First-principles data

| Formula | Space group | System | Functional | Remark | Result | measured |
|---|---|---|---|---|---|---|
| Zr$_4$VN$_5$ | R-3m, No. 166 | - | r2SCAN meta-GGA | - | E$_{form}$ -1.8 eV per atom | - |
| ordered Cd$_{0.5}$Zn$_{0.5}$S$_{0.5}$Se$_{0.5}$ | R3m, No. 160 | - | PET-MAD-S 1.6 (machine-learned potential) | - | E$_{form}$ -0.9 eV per atom | - |
| Pb$_4$ZnSe$_4$Te | P3m1, No. 156 | - | PET-OMAD-S (machine-learned potential) | - | G$_H$ 18.51 GPa; Hill-averaged Young's modulus 48.31 GPa; isotropic Poisson ratio (VRH) 0.305; aggregate compressional wave velocity V$_P$ 2.933 km/s; transverse wave speed c$_T$ in a polycrystalline solid 1.553 km/s; Debye temperature (elastic) 168.3 K | - |
| Co$_5$Ni$_2$Si$_2$Ge$_2$ | P3m1, No. 156 | +2% uniaxial strain along [11-20] | MACE-MPA-0 (machine-learned potential) | - | cell volume per atom 12 Å3/atom | - |
| epsilon1-Cu$_3$Ge | - | +2% biaxial strain in the (001) plane, other dimensions held | GGA-PBEsol | - | density of electronic states g(E) within roughly 0.2 eV on either side of the Fermi level 0.275 states/eV per atom; total energy per atom referenced to zero strain 8.559 meV per atom; average of the two in-plane principal stresses (tension taken as positive) 5.755 GPa | - |
| ordered Ti$_{0.75}$Zr$_{0.25}$Ru | C2/m, No. 12 | - | r2SCAN meta-GGA | - | E$_{form}$ -0.8 eV per atom | - |
| Pt$_5$Cu | P-62m, No. 189 | +1.8% shear strain between [0001] and [1-100] | GGA-PBEsol | - | density of electronic states g(E) within roughly 0.2 eV on either side of the Fermi level 1.586 states/eV per atom; total energy per atom referenced to zero strain 0.667 meV per atom; τ 0.813 GPa | - |
| ZrSnMoO6 | Cm | - | GGA-PBEsol | - | magnetic moment 0.2 μB/atom | - |
| RbAg$_2$AuS$_2$ | C2/c, No. 15 | - | r2SCAN meta-GGA | - | effective mass of electrons 0.43 m_0 | - |
| HfSiSe | P4/nmm, No. 129 | - | rVV10 | doubtful: it relaxed to a cell whose proportions differ from the given one's by over 8% | cell volume per atom 19 Å3/atom | volume = 18.27 Å³/atom (diffraction) |
| In$_5$GaP$_6$ | P3m1, No. 156 | +2% biaxial strain in the (0001) plane | GGA-PBEsol | - | total energy per atom referenced to zero strain 8.459 meV per atom; average of the two in-plane principal stresses (tension taken as positive) 2.687 GPa | - |
| PbZn$_4$S$_2$Te$_3$ | Cm, No. 8 | - | GGA-PBEsol | doubtful | effective mass of electrons 0.41 m_0 | - |
| ordered Ga$_{0.5}$Al$_{0.5}$BAs$_2$ | Imm2, No. 44 | - | HSE06 hybrid DFT | - | cell volume per atom 18 Å3/atom | - |
| HfNb$_3$C$_3$Si | R3m, No. 160 | - | mBEEF | doubtful: it includes the strain energy of another functional's geometry | E$_{form}$ -0.6 eV per atom | - |
| YSc$_2$In$_2$N$_5$ | R3m, No. 160 | - | SevenNet-0 (machine-learned potential) | - | E$_{form}$ -1.0 eV per atom | - |
| MoO2 | Pa-3 | +2.4% shear strain between [001] and [110] | HSE06 hybrid DFT | - | magnetic moment 0.7 μB/atom | - |
| NiPtCu$_6$ | P4/nmm, No. 129 | - | EAM (force field) | - | cell volume per atom 12 Å3/atom | - |
| ScSi | Pnma, No. 62 | - | DFT-LDA | - | density of electronic states g(E) within roughly 0.2 eV on either side of the Fermi level 0.521 states/eV per atom | - |
| BaAg2As2 | I4/mmm | at 2 GPa | TM | - | cell volume per atom 22 Å3/atom | BaAg2As2 (I4/mmm) at ambient pressure: volume = 23.02 Å³/atom (295 K, diffraction) |
| Zr$_6$CuAuAl$_4$ | I4/mmm, No. 139 | - | r2SCAN meta-GGA | - | elastic modulus C$_{33}$ 169.3 GPa; elastic modulus C$_{44}$ 89.94 GPa; isotropic Poisson ratio (VRH) 0.295; aggregate compressional wave velocity V$_P$ 5.281 km/s; transverse wave speed c$_T$ in a polycrystalline solid 2.848 km/s; Debye temperature (elastic) 355.6 K | - |
| C$_{16}$H$_{12}$N$_2$O$_8$PtS$_4$ | P-1, No. 2 | at 2 GPa | r2SCAN+D3(BJ) | - | theoretical energy band gap 1.1 eV | - |
| SrCd$_2$Sb$_2$ | P-3m1, No. 164 | - | GGA-PBEsol | - | density of electronic states g(E) within roughly 0.2 eV on either side of the Fermi level 0.028 states/eV per atom; G$_H$ 18.19 GPa; Hill-averaged Young's modulus 47.81 GPa; elastic modulus C$_{11}$ 81.31 GPa; elastic modulus C$_{12}$ 30.13 GPa; elastic modulus C$_{13}$ 25.46 GPa | - |
| La$_2$Ni$_{17}$ | R-3m, No. 166 | on the lattice of La2Fe17 | HSE12s | - | magnetic moment 0.8 μB/atom | - |
| PbZn$_4$S$_3$Se$_2$ | Imm2, No. 44 | - | HSE06 hybrid DFT | - | cell volume per atom 24 Å3/atom | - |
| Sr$_2$Pt$_6$Sn | C2/m, No. 12 | - | r2SCAN meta-GGA | - | average distance from the Pt site to its first coordination shell 2.806 Å | - |
| SrMgAg$_5$ | I-4m2, No. 119 | +1% biaxial strain in the (001) plane, other dimensions held | r2SCAN-L | - | density of electronic states g(E) within roughly 0.2 eV on either side of the Fermi level 0.380 states/eV per atom | - |
| Ba$_4$Ta$_2$O$_9$ | P6$_3$/m, No. 176 | -1.2% uniaxial strain along [1-100] | DFT-LDA | - | theoretical energy band gap 3.9 eV | - |
| LuScNi2Ga4 | Amm2 | - | MACE-MPA-0 (machine-learned potential) | - | cell volume per atom 16 Å3/atom | - |
| Co$_2$Ag$_2$CuRu | C2/m, No. 12 | - | HSEsol | - | density of electronic states g(E) within roughly 0.4 eV on either side of the Fermi level 0.352 states/eV per atom; near-E$_F$ spin polarization -29.75 %; largest local magnetic moment (spin contribution) 2.260 Bohr magnetons | - |
| SnS$_2$O$_6$ | P-3m1, No. 164 | - | HSE06+D3(BJ) | - | theoretical E$_g$ (direct) 4.622 eV; median optical transition energy 11.46 eV | - |
| Si$_4$CGe$_3$ | P3m1, No. 156 | - | GGA-PBEsol | - | density of electronic states g(E) within roughly 0.2 eV on either side of the Fermi level 0.145 states/eV per atom; G$_H$ 50.89 GPa; Hill-averaged Young's modulus 128.5 GPa; elastic modulus C$_{11}$ 145.5 GPa; elastic modulus C$_{12}$ 65.70 GPa; elastic modulus C$_{13}$ 41.27 GPa | - |
| MgCdZn$_4$O$_6$ | P3, No. 143 | +3% biaxial strain in the (0001) plane | HSE06 hybrid DFT | - | a-axis length 5.926 Å; cell length c 5.111 Å; mass per unit volume 5.279 g/cm^3; average nearest-neighbour interatomic distance 2.009 Å; shortest O–neighbor distance in the first coordination shell 1.966 Å; largest O–ligand distance in the first coordination shell 2.274 Å | - |